Calculated properties

La2Ir6Zn (P-3m1) by PET-OMAD-S (machine-learned potential) -> volume 18.2 Å³ per atom
SrAgO2 (P4/mmm) by vdW-DF -> volume 16.0 Å³ per atom
NbMn (Pm-3m) by SevenNet-l3i5 (machine-learned potential) -> volume 14.4 Å³ per atom
Zn2Sn2BiAsSb2 (P1) by SG4 -> volume 30.0 Å³ per atom
L12 SnNi3 by DFT (PBEsol) -> volume 12.4 Å³ per atom [lab value: volume 13.03 Å³/atom (diffraction)]
LaCdIn2Al4 (P4/mmm) by WC -> volume 23.1 Å³ per atom
In3GaSb4 (Amm2) by WC -> volume 34.8 Å³ per atom
Pt2Al (Pnma) by hybrid DFT (HSE06) -> volume 14.5 Å³ per atom
Ta3NbO8F4 (Pmm2) by DFT (r2SCAN) -> volume 15.2 Å³ per atom
NaLi3Mn2Br4Cl4 (Pm) by hybrid DFT (HSE06) -> volume 23.3 Å³ per atom
aluminium thiophosphate (AlPS4) (C2/m) by HSE06+D3 -> volume 20.9 Å³ per atom [lab value: AlPS4 (P222): volume 23.99 Å³/atom (diffraction)]
Ag8Ga2Sb (C2/m) by hybrid DFT (HSE06) -> volume 18.1 Å³ per atom
TaV3Cr2Co2 (I4mm) by DFT (r2SCAN) (remark: doubtful) -> volume 12.9 Å³ per atom
TaRuSi (P2_1/m) by DFT (PBEsol) -> volume 14.4 Å³ per atom
PoSe3 (Im-3m) by PET-MAD-S 1.6 (machine-learned potential) -> volume 26.0 Å³ per atom
SrZn3 (Pmmn) by DFT (r2SCAN) -> volume 22.3 Å³ per atom
BaSrTaNbO6 (F-43m) by SevenNet-l3i5 (machine-learned potential) -> volume 14.0 Å³ per atom
BaAu3Ga2 (P6/mmm) by DFT (r2SCAN) -> volume 21.8 Å³ per atom
Ca2SnS4 (Pbam) by PET-OMat-S (machine-learned potential) -> volume 23.3 Å³ per atom
B11 TiAg (P4/nmm) by EAM (force field) -> volume 17.7 Å³ per atom [lab value: TiAg (P4/mmm): volume 17.17 Å³/atom (diffraction)]
Pt2Te3 (C2/m) by PET-OMat-S (machine-learned potential) -> volume 25.2 Å³ per atom [lab value: Pt2Te3 (R-3m): volume 23.54 Å³/atom (diffraction)]
Hf6CN2 (P-31m) by DFT (r2SCAN) -> volume 15.8 Å³ per atom
CaY2Au2ZnIn3 (Imm2) by DFT (PBEsol) -> volume 22.1 Å³ per atom
HfZr5Fe8In2 (C2/m) by PET-OMat-S (machine-learned potential) -> volume 15.5 Å³ per atom